Computed values

trigonal indium sulphide (P-3m1), spin-unpolarized by r²SCAN+rVV10 -> theoretical band gap 1.1 eV; vs experiment: In2S3 (beta, tetragonal, I41/amd): band gap 2.0 eV (single crystal, optical absorption)
TaNb2C2 (P-3m1), no spin by r2SCAN -> theoretical band gap 0.0 eV
VCrH4 (P4/mmm) by HSE06 -> theoretical band gap 0.0 eV
Cs8TeSe3 (Pm) by HSE06 -> theoretical band gap 2.7 eV
tetragonal Li2HgS2 (I4/mmm) by r²SCANh -> theoretical band gap 3.6 eV
monoclinic W4O11I2 (C2/c) by r²SCANh -> theoretical band gap 0.9 eV
orthorhombic MgGa2SnO6 (Pna2_1) by r2SCAN -> theoretical band gap 2.9 eV
hexagonal BaAgP (P6_3/mmc) by HSEsol -> theoretical band gap 0.6 eV
InTe (P63/mmc) by r²SCAN+rVV10 -> theoretical band gap 0.7 eV; vs experiment: InTe (P63/mmc): band gap 2.1 eV (film, 1 layer, scanning tunnelling spectroscopy)
Cs3Ba2SrBi3 (Amm2) by HSE06 with spin-orbit coupling -> theoretical band gap 0.4 eV
monoclinic CsTe3I (P2) by r2SCAN -> theoretical band gap 1.8 eV
VPd5 (Cmmm) by PBEsol -> theoretical band gap 0.0 eV